First-principles data

According to r2SCAN+U, Co3Fe6Ge3O16 (space group Cm) (remark: the magnetic order is undecided) has a maximum on-site magnetic moment of 3.87 μB, a net magnetization of 0.82 T and a lowest energy among non-FM spin configurations, referenced to FM of -33 meV per magnetic atom. At the r2SCAN+U fit to orders level, FrCo2F7 (space group P4/mmm) shows a magnon bandwidth from energy mapping of 83 meV, a paramagnetic Curie temperature θp by total-energy mapping of magnetic orders of -678 K, a spin-wave velocity vsw from exchange constants fitted to different magnetic orders of 30.8 km s⁻¹ and a mean-field Néel temperature T_N from energy mapping of 644 K. According to r2SCAN+rVV10, WO3 (space group P-62m) has a ΔHf of -2.3 eV per atom. Experiment gives WO3 (P21/c) a formation enthalpy of -2.179 eV/atom (298 K). At the DD-r2SCANH with spin-orbit coupling level, PbCl2-type BaI2 shows a calculated Eg of 4.8 eV. At the r2SCAN level, Sc3Co2NiC3 (space group Cccm) (no spin) shows a crystallographic density Dx of 5.00 g/cm3, a cohesive energy of 5.83 eV per atom and a density of states at the Fermi energy of 0.64 per eV per atom. At the HSE06 level, Mg4Ni2SiO8 (space group I4/mmm) shows a magnetic moment of 0.0 μB per atom. According to PBE, CaMn2Si2 (space group I4/mmm) has a magnetic moment of 0.0 μB per atom. According to PBE, BaYb2F8 (space group C2/m) has a V/N of 14 Å3/atom. According to r2SCAN, SrZnSn (space group P63/mmc) has a crystallographic density Dx of 5.33 g/cm3, an E_compound − E_competing phases of -49 meV atom⁻¹, a cohesive energy of 2.80 eV per atom and a density of states at the Fermi energy of 0.13 per eV per atom. At the DD-r2SCANH with spin-orbit coupling level, Cs2KScBr6 (space group Fm-3m) shows a calculated Eg of 6.3 eV. At the r2SCAN level, TaMnCo2 (space group Fm-3m) shows a magnetic moment of 1.5 μB per atom. At the r2SCAN level, Ba3Au (space group R-3c) shows a ΔHf of -0.4 eV per atom. According to r2SCAN+U, W2MoO6 (space group P42/mnm) has a V/N of 12 Å3/atom. At the r2SCAN+rVV10 level, PbTaSe2 (space group P-6m2) shows a magnetic moment of 0.0 μB per atom. At the r2SCAN level, K2CoMnS4 (space group F222) shows a V/N of 25 Å3/atom. At the PBE level, LaYSc2O6 (space group Pmc21) shows a crystallographic density Dx of 5.28 g/cm3, an E_compound − E_competing phases of 26 meV atom⁻¹ and a cohesive energy of 7.05 eV per atom. According to r2SCANh, DyCuS2 (space group Pnma) (remark: 4f levels left out) has a calculated smallest direct band-gap energy Eg,dir of 2.61 eV. At the r2SCAN+U level, LiMnO2 (space group P-421m) shows a maximum on-site magnetic moment of 3.32 μB, a net magnetization of 0.00 T and a lowest energy among non-FM spin configurations, referenced to FM of -46 meV per magnetic atom. In experiments on LiMnO2 (Pmmn), the ordered moment is 3.69 μB (for Mn, 11 K, neutron powder diffraction). At the r2SCAN level, Y2Tl3Pb3 (space group Pmmm) shows a V/N of 28 Å3/atom. According to r2SCAN, S2N2 (space group P21/c) has a magnetic moment of 0.0 μB per atom. According to HSE06, CsCdScS3 (space group R3m) has a calculated smallest direct band-gap energy Eg,dir of 3.25 eV. At the r2SCAN level, CrNiSi (space group Pnma) shows a crystallographic density Dx of 6.25 g/cm3, a cohesive energy of 4.68 eV per atom and a density of states at the Fermi energy of 0.53 per eV per atom. According to HSEsol, Na2CuP (space group Cmcm) has a ΔHf of -0.4 eV per atom. At the r2SCAN+U level, Li2CoTiO4 (space group C2) shows a crystallographic density Dx of 4.27 g/cm3 and an E_compound − E_competing phases of 42 meV atom⁻¹. At the r2SCAN level, Ba4Cu3FeO8 (space group P42/mmc) shows a maximum altermagnetic spin splitting of 0.31 eV, an average altermagnetic spin splitting of 0.038 eV and an altermagnetic (AM) stabilisation energy ΔE = min(E_non-AM) − min(EAM) of 72.1 meV per magnetic atom. At the HSE06 level, Bi4TaO8Cl (space group P4/mmm) shows a calculated smallest direct band-gap energy Eg,dir of 2.83 eV. According to PBE, Gd3CHSe2 (space group R3m) has a V/N of 19 Å3/atom. At the r2SCAN level, BaNbS2 (space group P2/c) shows a ΔHf of -1.5 eV per atom. According to r2SCAN+rVV10, TcCo3P2 (space group Pmc21) has a maximum on-site magnetic moment of 1.41 μB, a net magnetization of 0.50 T, a magnitude of the spin polarisation of the Fermi-level density of states of 39 % and a lowest energy among non-FM spin configurations, referenced to FM of 14.9 meV per magnetic atom. At the r2SCAN+rVV10 level, TlInTe2 (space group I-4m2) shows a ΔHf of -0.4 eV per atom. At the PBE level, Mg2In5Ga (space group P4mm) shows a ΔHf of 0.0 eV per atom. According to PBE, Rh3Te2 (space group Cmcm) has a shear modulus G of 50.2 GPa and a Young's modulus of elasticity of 135 GPa.